Simulation summary

formula & space group & case & theory & remark & result & experimental value \\
\hline
AgCuS & Cmcm & (010) biaxial strain, ε = -2.4% & HSE06 & doubtful: the step to a band edge, which was taken from another method's bands, may not hold here & theoretical direct band gap 0.815 eV & unstrained AgCuS (room-temperature orthorhombic (beta), Cmc21): band gap 1.25 eV (powder, 300 K, diffuse reflectance) \\
ScAlO$_{3}$ & R32 & 43% unlike-species pairs, R3 ordering & SevenNet-l3i5+D3(BJ) (machine-learned potential) & - & relative energy vs. R3c ordering 50.47 meV atom⁻¹ & - \\
Na$_{2}$LiFeF$_{6}$ & P$\bar{3}$m1 & - & PBE & - & lowest zone-center optical phonon frequency (negative if imaginary) -116.9 cm^-1 & - \\
VNbCSi & R3m & with the lattice vectors of TaNbCSi & PBEsol & - & electronic DOS in a window of about ±0.2 eV centered on the Fermi energy 0.887 states/eV per atom; mean magnitude of the group velocity on the Fermi surface 3.473 10⁵ m/s & - \\